Computed values

Q: What does hybrid DFT (HSE06) give for lithium yttrium selenide (LiYSe2) in P3m1?
A: The volume is 25.3 Å³/atom.

Task: estimate the DFT (r2SCAN) result for the Rh-Pt-Al compound RhPtAl2 in Fm-3m.
Answer: volume 13.8 Å³/atom

Task: estimate the DFT (r2SCAN) result for Zn3SnO2N2 in Pm.
Answer: energy of formation -0.81 eV/atom

Q: What does DFT (r2SCAN) give for hafnium cobalt boride (HfCo3B) in P4/mbm?
A: The energy of formation is -0.37 eV/atom.

Task: estimate the r2SCAN+U+rVV10 result for lithium molybdenum oxide (LiMoO2) in Fd-3m.
Answer: density 5.27 g/cm³

Q: What does G0W0 from r2SCAN give for LiBC4N4 in P-43m?
A: The least direct gap by G0W0 from r2SCAN is 10.92 eV and the excess of the least direct gap over the band gap by G0W0 from r2SCAN is 0.13 eV.

Q: What does r2SCAN+rVV10 give for CuPt-ordered InAs0.5P0.5?
A: The density is 5.20 g/cm³, the energy above competing phases is 6 meV/atom and the cohesive energy is 3.33 eV/atom.

Q: What does DFT (r2SCAN) give for sodium lanthanum cadmium oxide (Na2La4Cd2O9) in R-3m?
A: The net moment is 0.00 μB/atom.

Q: What does hybrid DFT (HSE06) give for strontium bismuth tin iodide (SrBiSnI4) in R-3m?
A: The calculated band gap is 0.36 eV.

Task: estimate the DFT (r2SCAN) result for cesium silver bromide (CsAgBr3) in C2/m.
Answer: energy of formation -1.05 eV/atom

Task: estimate the DFT (PBE) result for Ba2Cu3O4Br2 in I4/mmm.
Answer: volume 21.4 Å³/atom
Measurements on it find a volume of 20.31 Å³/atom (diffraction).

Q: What does DFT (PBE) give for lithium beryllium aluminum sulfide (LiBe2AlS4) in Pc?
A: The volume is 17.0 Å³/atom.